β-oxygen (O) / HSE06+D3(BJ) (remark: doubtful: the cells may be in different spin or electronic states, so their differences needn't come from the stated change) / theoretical band gap 4.56 eV
In2B4PSb5 (P3m1) / vdW-DF-C09 / N(E) within ~0.4 eV of EF 0.306 states/eV per atom
In5La4O13 (#55) / SevenNet-0 (machine-learned potential) / enthalpy of formation -2.39 eV atom⁻¹
Cu4Ni3Rh (#139), pressure: 5 GPa / DFT (r2SCAN) / N(E) within ~0.2 eV of EF 1.152 states/eV per atom / spin polarization near EF -69.70 % / maximum local spin moment 0.691 μB
Zn6S5Te (R3) / hybrid DFT (HSE06) / theoretical band gap 2.85 eV
Al2GaB2P5 (#160), constrained to the GaAl2B2As5 lattice / evGW0@r²SCAN / onset of the high-absorption region (α ≥ 10/μm) 3.259 eV / reflectivity at 589 nm 27.02 % / refractive index at a wavelength of 589 nm 3.165 / optical extinction coefficient at a wavelength of 589 nm 0.013 / refractive index at a wavelength of 193 nm 2.128 / optical extinction coefficient at a wavelength of 193 nm 3.222
barium silicide (BaSi2) (#212), biaxial ε∥ = +2.4%, (001) plane / DFT (r2SCAN) (remark: doubtful: the gap is so narrow that the bands may be crossed or inverted) / theoretical direct band gap 0.158 eV [observed: BaSi2 (Pnma): smallest direct gap 1.39 eV (film, 500 nm, 295 K, direct absorption edge from photocurrent spectrum)]
SnNa2BrI3 (#107) / GW (G₀W₀@r²SCAN) / theoretical band gap 1.85 eV
zirconium monosulfide (ZrS) (#129), biaxial ε∥ = +1.5%, (110) plane / GFN1-xTB (tight binding) / cell volume per atom 20.5 Å³ per atom [observed: unstrained ZrS (P4/nmm): volume 19.88 Å³/atom (diffraction)]
ReKF6 (#225), under uniaxial strain of +1% in the [110] direction / DFT-PBEsol / net magnetic moment μ 0.25 μB/atom
trigonal elemental selenium (#152), +4.5% axial strain along [11-20] at fixed cross-section / vdW-DF2 / strain-induced change in total energy 1.936 meV/atom / uniaxial stress (+ tensile, − compressive) 0.747 GPa
černýite (copper cadmium tin sulphide), under uniaxial strain of -0.5% in the [110] direction / DFT-PBEsol / strain-induced change in total energy 0.146 meV/atom / uniaxial stress (+ tensile, − compressive) -0.377 GPa
ZrSe (#194) / SOGGA / N(E) within ~0.2 eV of EF 0.343 states/eV per atom / average vF 3.917 10⁵ m/s / shear modulus (VRH average) 85.82 GPa / aggregate Young's modulus Y (VRH) 212.4 GPa / elastic tensor component C11 193.0 GPa / elastic tensor component C12 92.47 GPa
MnSc2Mg2 (#139) / PBEsol+DMFT / largest lasting magnetic moment of any d shell in the paramagnetic regime 1.192 μB / maximum short-time (τ = 0) d-shell moment 2.220 μB / m*/m_band 1.741
ordered inverse spinel dizinc titanate, biaxial ε∥ = +0.75%, (001) plane / DFT (r2SCAN) / cell volume per atom 10.9 Å³ per atom [observed: unstrained Zn2TiO4 (P4322): volume 10.81 Å³/atom (diffraction)]
Ni2In-type calcium dihydride, P63/mmc starting geometry / DFT-PBEsol / enthalpy of formation -0.58 eV atom⁻¹ [observed: CaH2 (Pnma): formation enthalpy -181 kJ/mol]
Ru2FeCrTa2 (#12), under uniaxial strain of +3% in the [100] direction / DFT (r2SCAN) (remark: doubtful) / d_max from Ta to its first coordination shell 3.099 angstrom / ⟨ε⊥⟩ -0.773 %
CaRhO6Br (P312), -2.4% biaxial strain in the (0001) plane / PBEsol+DMFT / theoretical band gap 2.33 eV
USbSe (#129) / rVV10+SOC / N(E) within ~0.2 eV of EF 1.420 states/eV per atom / maximum local spin moment 2.099 μB / maximum on-site orbital magnetic moment (absolute value) 2.421 μB [observed: ordered moment 1.5 μB (ZrSiS type, for U)]
Fe2La2O3S2 (#139) / hybrid DFT (HSE06) / maximum local spin moment 3.599 μB [observed: ordered moment 3.3 μB (anti-Sr2MnO2Mn2Sb2 type, tetragonal, for Fe, 1.8 K, neutron powder diffraction)]
Sn2HfSe6 (#148), biaxial ε∥ = +1%, (0001) plane / rev-vdW-DF2 / N(E) within ~0.2 eV of EF 0.262 states/eV per atom / strain-induced change in total energy 1.505 meV/atom / mean biaxial stress (tension positive) 0.858 GPa
B11 AuTi, biaxial ε∥ = -1.5%, (110) plane / PET-OMAD-S (machine-learned potential) / strain-induced change in total energy 7.404 meV/atom / mean biaxial stress (tension positive) -5.029 GPa
C5H12Cl2N4OZn (#2), pressure: 3 GPa / HSE06+D3(BJ) / theoretical direct band gap 5.751 eV
Pb3Rb2Te5 (#12) / DFT (r2SCAN) / shear modulus (VRH average) 8.06 GPa / aggregate Young's modulus Y (VRH) 20.79 GPa / νH 0.290 / vL (polycrystal) 2.176 km s⁻¹ / polycrystalline shear wave velocity 1.183 km s⁻¹ / ΘD (elastic) 113.7 K
Ag2InF5 (Cmcm), +1% biaxial strain in the (010) plane, other dimensions held / DFT (r2SCAN) / electron effective mass 0.51 m_0
Hg2Mn2MgTe5 (#8) / PET-OMat-S (machine-learned potential) / enthalpy of formation -0.29 eV atom⁻¹
Pt7Pb (Fm-3m), +2% biaxial strain in the (110) plane / SevenNet-0 (machine-learned potential) / strain-induced change in total energy 7.312 meV/atom / mean biaxial stress (tension positive) 3.918 GPa
CuSc6TeSe (#190) / r²SCAN+SOC / enthalpy of formation -0.76 eV atom⁻¹
Ag4Zn2TiGeTe8 (C2) / hybrid DFT (HSE06) / theoretical band gap 1.31 eV
WVS3Se (#156), pressure: 4 GPa / PBEsol+DMFT / largest lasting magnetic moment of any d shell in the paramagnetic regime 0.481 μB / maximum short-time (τ = 0) d-shell moment 1.811 μB / m*/m_band 1.462
Pb5Sn2Se2Te5 (R3m), at 1 GPa / GFN1-xTB (tight binding) / cell volume per atom 27.2 Å³ per atom
TiNiAl6 (C2/m), C2/m order with 83% unlike pairs / BLYP / N(E) within ~0.4 eV of EF 0.440 states/eV per atom